Computed values

We ran DFT (PBEsol) on Mg2TeSe in Cm and found that its effective mass of electrons is 0.19 m₀.
When MgO2Zn in P-4m2, tetragonal (+2% biaxial strain in the (100) plane) is calculated with PBE+rVV10L, the effective mass of electrons is 0.25 m₀.
We ran BLYP on C2SiTi in P-4m2, tetragonal (-2% biaxial strain in the (110) plane) and found that its effective mass of electrons is 0.53 m₀.
When tetragonal PTO in P4mm, tetragonal (+2% biaxial strain in the (001) plane) is calculated with DFT (r2SCAN) (remark: doubtful), the effective mass of electrons is 0.85 m₀.
We ran DFT (PBE) on InN2Ta in P3m1, trigonal (remark: doubtful: the gap is so narrow that the bands may be inverted) and found that its effective mass of electrons is 0.29 m₀.
When AlAs3GaIn in Imm2, orthorhombic is calculated with DFT (PBEsol), the effective mass of electrons is 0.04 m₀.
Measurements on BP (zincblende, F-43m) at ambient pressure find an electron mass of 0.67 m_e (300 K). We ran GFN1-xTB (tight binding) on zinc blende boron phosphide (at 3 GPa) and found that its effective mass of electrons is 0.52 m₀.
We ran DFT (PBEsol) on Zn2STe in R3m (remark: doubtful: the gap is so narrow that the bands may be inverted) and found that its effective mass of electrons is 0.10 m₀.
We ran vdW-DF2 on CdCl4K2 in I4/mmm, tetragonal and found that its effective mass of electrons is 0.49 m₀.
We ran r2SCAN+rVV10 on B4N3P in Cm, monoclinic and found that its effective mass of electrons is 0.43 m₀.
When zinc blende boron arsenide (-2.4% biaxial strain in the (111) plane) is calculated with GFN1-xTB (tight binding), the effective mass of electrons is 0.34 m₀.
We ran optB88-vdW on GaAlN2 in P3m1 (+1.2% biaxial strain in the (0001) plane) and found that its effective mass of electrons is 0.22 m₀.
We ran DFT (PBEsol) on InAlN2 in P3m1 and found that its effective mass of electrons is 0.14 m₀.
When NaNO2 in Imm2 is calculated with DFT (PBEsol), the effective mass of electrons is 2.82 m₀.
We ran DFT (PBE) on cubic caesium calcium bromide and found that its effective mass of electrons is 0.34 m₀.
When CdSe (F-43m) is measured, the electron mass is 0.119 m_e (film, doped, 10.5 nm, 4.2 K, cyclotron resonance). When zinc-blende CdSe in F-43m is calculated with DFT (PBE), the effective mass of electrons is 0.05 m₀.
When rock-salt NaBr in Fm-3m is calculated with DFT-LDA, the effective mass of electrons is 0.30 m₀.
We ran DFT (PBE) on rutile GeO2 in P42/mnm and found that its effective mass of electrons is 0.20 m₀.
We ran DFT (PBEsol) on CsCl-type cesium bromide in Pm-3m, cubic (at 2 GPa) and found that its effective mass of electrons is 0.49 m₀.
When Al2PSb in P-4m2, tetragonal (+1.5% uniaxial strain along [001], other dimensions held) is calculated with PBE+D3 (remark: doubtful), the effective mass of electrons is 0.20 m₀.
We ran DFT (PBE) on cubic perovskite sodium zinc fluoride and found that its effective mass of electrons is 0.46 m₀.
When CuS2Sc in P3m1, trigonal (-0.8% uniaxial strain along [0001]) is calculated with GLLB-SC, the effective mass of electrons is 0.81 m₀.
When ringwoodite (magnesium orthosilicate) (+0.8% uniaxial strain along [001]) is calculated with LAK, the effective mass of electrons is 0.40 m₀.
We ran DFT (PBEsol) on spinel Al2HgS4 and found that its effective mass of electrons is 0.13 m₀.